According to HSE06 hybrid DFT, Ni2FeCo (No. 119) has a total magnetic moment per atom of 1.60 μB/atom.
According to PET-OMat-S (machine-learned potential), Sc3CuAu (No. 10) (remark: without LO-TO splitting) has a highest phonon wavenumber at q = 0 (without LO–TO splitting) of 240 cm-1.
At the r2SCAN meta-GGA level, ScMnPt4 (No. 216) shows a total magnetic moment per atom of 0.78 μB/atom.
At the PBEsol+D3 level, Ga7P5Sb2 (No. 160) shows a computed bandgap of 0.00 eV.
According to r2SCAN meta-GGA, Mg2Cu3Si (R-3m) has a volume of 14.0 Å³/atom.
According to DFT (PBEsol), GaGeSb (No. 164) has a formation enthalpy of -0.02 eV atom⁻¹.
According to PET-OMat-S (machine-learned potential), MnIr8 (I4/mmm) has a lowest zone-center optical phonon frequency (negative if imaginary) of 100.9 cm-1.
At the r2SCAN meta-GGA level, Yb3Ag2HgGe3 (No. 44) (remark: doubtful: the average over energy may be far from the value at the Fermi level itself, and can even change the other way) shows a D(E) averaged from about 0.4 eV below to about 0.4 eV above E_F of 4.442 states/eV per atom.
According to optB86b-vdW+U+SOC, C10H2CuF12O4 (No. 2) (at 2 GPa) has a largest local magnetic moment (spin contribution) of 0.653 μ_B and a maximum absolute local orbital moment of 0.036 μ_B.
At the PET-OMat-S (machine-learned potential) level, PtCu6Al (No. 187) shows a C44 of 36.25 GPa, a ν_VRH of 0.372, an aggregate compressional wave velocity V_P of 4.497 km/s, an aggregate shear-wave velocity V_S of 2.029 km/s and a Debye temperature (elastic) of 291.9 K.
According to r2SCAN meta-GGA, Ta2CoIrGe2 (No. 26) has a first-shell Ta bond distance (max.) of 3.370 Å.
At the r2SCAN meta-GGA level, BaCaZrTiO6 (P4mm) (remark: doubtful) shows an electron effective mass m* of 0.77 m_0.
According to TPSS, Mg2SiO4 (C2/m) has an onset energy of strong light absorption (abs. coeff. 10/μm) of 5.781 eV, a reflectivity at 589 nm of 8.438 %, a 589 nm refractive index of 1.819, an imaginary refractive index (589 nm) of 0.000, a 193 nm refractive index of 2.066 and an imaginary refractive index (193 nm) of 0.209. When Mg2SiO4 (olivine) is measured, the refractive index is 1.651 (at 589 nm, mean index).
According to DFT-LDA, AuCuBr6 (No. 143) (remark: doubtful: it includes the strain energy of another functional's geometry) has a formation enthalpy of -0.40 eV atom⁻¹.
According to GFN1-xTB (tight binding), face-centered cubic palladium has a volume of 15.8 Å³/atom. When it is measured, the volume is 14.75 Å³/atom (diffraction).
According to HSEsol, Y4Ni2ZnGa (No. 166) has a volume of 20.4 Å³/atom.